Calculations on AgYO₂ [P6₃/mmc, #194] (biaxially strained by -0.5% in the (112̄0) plane) with DFT (PBEsol) yield an a-axis length of 3.479 Å, a lattice constant c of 12.19 Å, a volumetric mass density of 5.921 g/cm^3, a mean nearest-neighbour (NN) spacing of 2.082 Å, a smallest first-neighbour distance of yttrium of 2.254 Å and a longest center-to-vertex distance in the Y coordination polyhedron of 2.260 Å. Calculations on TiMo₃S₈ [P6̄m2, #187] with PBE+D3(BJ) yield an a-axis length of 3.181 Å, a lattice constant c of 23.91 Å, a volumetric mass density of 4.693 g/cm^3 and a mean nearest-neighbour (NN) spacing of 2.402 Å. In the lab, Ag3Sb (Pmm2) shows a = 2.979, b = 4.813, c = 5.215 Å (diffraction, on the paper's own axes) and a density of 9.74 g/cm³ (dyscrasite). With r2SCAN meta-GGA, we obtain for Ag3Sb [Pmm2] an a-axis length of 3.189 Å, a b-axis lattice constant of 4.712 Å, a lattice constant c of 5.239 Å, a volumetric mass density of 9.393 g/cm^3, a mean nearest-neighbour (NN) spacing of 2.922 Å and a smallest first-neighbour distance of silver of 2.898 Å. Calculations on Sc₄InN₅ [Immm, #71] (biaxially strained by +1.5% in the (001) plane) with r2SCAN meta-GGA yield an a-axis length of 3.267 Å, a b-axis lattice constant of 4.612 Å, a lattice constant c of 15.91 Å, a volumetric mass density of 5.052 g/cm^3, a mean nearest-neighbour (NN) spacing of 2.256 Å and a smallest first-neighbour distance of nitrogen of 2.229 Å. With DFT (PBEsol), we obtain for Pt₄GeSi₃ [Pm, #6] (uniaxial strain ∥ [100]: +1%) an a-axis length of 5.686 Å, a b-axis lattice constant of 3.613 Å, a lattice constant c of 5.945 Å, a volumetric mass density of 12.74 g/cm^3, a mean nearest-neighbour (NN) spacing of 2.434 Å and a smallest first-neighbour distance of germanium of 2.507 Å. Calculations on Mn₂Nb₂VO₈ [C2/c, #15] with PBE+U yield an a-axis length of 19.41 Å, a b-axis lattice constant of 6.163 Å, a lattice constant c of 5.317 Å and an interaxial angle β in the conventional cell of 90.20 degrees. With DFT (PBEsol), we obtain for CaLaSn6 [P4/mmm] an a-axis length of 4.716 Å, a lattice constant c of 9.394 Å, a volumetric mass density of 7.084 g/cm^3, a mean nearest-neighbour (NN) spacing of 3.307 Å, a smallest first-neighbour distance of calcium of 3.298 Å and a longest center-to-vertex distance in the Ca coordination polyhedron of 3.335 Å. In experiments on unstrained InS (Pnnm), the density is 5.18 g/cm³. With PBE+D3(BJ), we obtain for InS [C2/m] (+3% biaxial strain in the (010) plane) an a-axis length of 12.02 Å, a b-axis lattice constant of 3.899 Å, a lattice constant c of 4.370 Å, a volumetric mass density of 5.100 g/cm^3, a mean nearest-neighbour (NN) spacing of 2.595 Å and a smallest first-neighbour distance of indium of 2.595 Å. Calculations on a nanosheet of WSSe with DFT (PBEsol) yield an a-axis length of 3.207 Å, a mean nearest-neighbour (NN) spacing of 2.443 Å and a separation of the outermost nuclei along the surface normal of 3.243 Å. In experiments on Cu2ZnSnSe4 (I-42m), a = 5.692 Å (polycrystal, powder X-ray diffraction) and the density is 5.67 g/cm³ (stannite, 298 K). Calculations on stannite-type copper zinc tin selenide with r2SCAN meta-GGA yield an a-axis length of 5.690 Å, a lattice constant c of 11.42 Å, a volumetric mass density of 5.631 g/cm^3, a mean nearest-neighbour (NN) spacing of 2.439 Å, a smallest first-neighbour distance of selenium of 2.409 Å and a longest center-to-vertex distance in the Se coordination polyhedron of 2.586 Å. With DFT (PBE), we obtain for NdHf2Rh3Co2 [Pbam] an a-axis length of 6.003 Å, a b-axis lattice constant of 10.28 Å and a lattice constant c of 4.374 Å. Experiment gives AuBe (P213) a = 4.659 Å (B20 (FeSi type), 300 K, powder X-ray diffraction). With DFT (PBEsol), we obtain for B20 AuBe an a-axis length of 4.678 Å, a volumetric mass density of 13.36 g/cm^3, a mean nearest-neighbour (NN) spacing of 2.492 Å and a minimum distance from Au to any other atom of 2.492 Å. With DFT (PBEsol), we obtain for TaNbCN [Pmm2, #25] (biaxially strained by +2.4% in the (010) plane) an a-axis length of 2.920 Å, a b-axis lattice constant of 2.937 Å, a lattice constant c of 5.284 Å, a volumetric mass density of 10.99 g/cm^3, a mean nearest-neighbour (NN) spacing of 2.248 Å and a smallest first-neighbour distance of nitrogen of 2.247 Å. With r2SCAN meta-GGA, we obtain for Ga8P3As5 [P2] (-0.75% uniaxial strain along [100]) an a-axis length of 7.840 Å, a b-axis lattice constant of 5.599 Å, a lattice constant c of 8.812 Å, a volumetric mass density of 4.912 g/cm^3, a mean nearest-neighbour (NN) spacing of 2.392 Å and a smallest first-neighbour distance of phosphorus of 2.365 Å. Calculations on Mo₁₂Pt₂AgAl [P2/m, #10] with DFT (PBE) yield an a-axis length of 7.077 Å, a b-axis lattice constant of 5.015 Å, a lattice constant c of 7.086 Å, a volumetric mass density of 11.07 g/cm^3, a mean nearest-neighbour (NN) spacing of 2.548 Å and an interaxial angle β in the conventional cell of 90.16 degrees. In the lab, BaBr2 (C23, Pnma) at ambient pressure shows a density of 4.781 g/cm³. In the lab, BaBr2 (Pnma) shows a = 8.276, b = 4.956, c = 9.919 Å (diffraction, on the paper's own axes). With DFT (PBEsol), we obtain for orthorhombic barium dibromide (pressurized to 8 GPa) an a-axis length of 7.167 Å, a b-axis lattice constant of 4.810 Å, a lattice constant c of 9.428 Å, a volumetric mass density of 6.073 g/cm^3, a mean nearest-neighbour (NN) spacing of 3.093 Å and a smallest first-neighbour distance of barium of 3.048 Å. With DFT (PBE), we obtain for Sm2Fe3As4 [Ibam] an a-axis length of 10.04 Å, a b-axis lattice constant of 11.29 Å and a lattice constant c of 5.574 Å. With r2SCAN meta-GGA, we obtain for Mg₂InVO₆ [Cc, #9] (biaxially strained by +1% in the (001) plane) an a-axis length of 11.16 Å, a b-axis lattice constant of 7.984 Å, a lattice constant c of 5.783 Å, a volumetric mass density of 4.301 g/cm^3, a mean nearest-neighbour (NN) spacing of 1.902 Å and a smallest first-neighbour distance of oxygen of 1.715 Å. With DFT (PBEsol), we obtain for Au2In3Sn [R3m] an a-axis length of 4.639 Å, a lattice constant c of 22.85 Å, a volumetric mass density of 10.03 g/cm^3, a mean nearest-neighbour (NN) spacing of 2.832 Å, a smallest first-neighbour distance of indium of 2.819 Å and a longest center-to-vertex distance in the In coordination polyhedron of 2.888 Å. With DFT (PBE), we obtain for W₃MoGe₃Si₅ [Cm, #8] (uniaxial strain ∥ [001]: +1.6%) an a-axis length of 7.999 Å, a b-axis lattice constant of 4.619 Å, a lattice constant c of 9.411 Å, a volumetric mass density of 9.607 g/cm^3, a mean nearest-neighbour (NN) spacing of 2.630 Å and a smallest first-neighbour distance of tungsten of 2.628 Å. With DFT (PBEsol), we obtain for CdZnO₂ [P4̄m2, #115] an a-axis length of 3.366 Å, a lattice constant c of 4.906 Å, a volumetric mass density of 6.268 g/cm^3, a mean nearest-neighbour (NN) spacing of 2.036 Å, a smallest first-neighbour distance of oxygen of 1.985 Å and a longest center-to-vertex distance in the O coordination polyhedron of 2.189 Å. With DFT (PBEsol), we obtain for Si2GeO6 [C222] (-2% uniaxial strain along [100]) an a-axis length of 5.040 Å, a b-axis lattice constant of 9.076 Å, a lattice constant c of 5.732 Å, a volumetric mass density of 2.848 g/cm^3, a mean nearest-neighbour (NN) spacing of 1.628 Å and a smallest first-neighbour distance of silicon of 1.610 Å. Calculations on Zn3GaAlO6 [R3m] with DFT (PBEsol) yield an a-axis length of 3.156 Å, a lattice constant c of 41.57 Å, a volumetric mass density of 5.402 g/cm^3, a mean nearest-neighbour (NN) spacing of 1.941 Å, a smallest first-neighbour distance of oxygen of 1.822 Å and a longest center-to-vertex distance in the O coordination polyhedron of 2.032 Å. With DFT (PBEsol), we obtain for GeSiCSn [P3m1, #156] (biaxially strained by -3% in the (0001) plane) an a-axis length of 3.594 Å, a lattice constant c of 6.237 Å, a volumetric mass density of 5.509 g/cm^3, a mean nearest-neighbour (NN) spacing of 2.072 Å, a smallest first-neighbour distance of tin of 2.204 Å and a longest center-to-vertex distance in the Sn coordination polyhedron of 2.204 Å.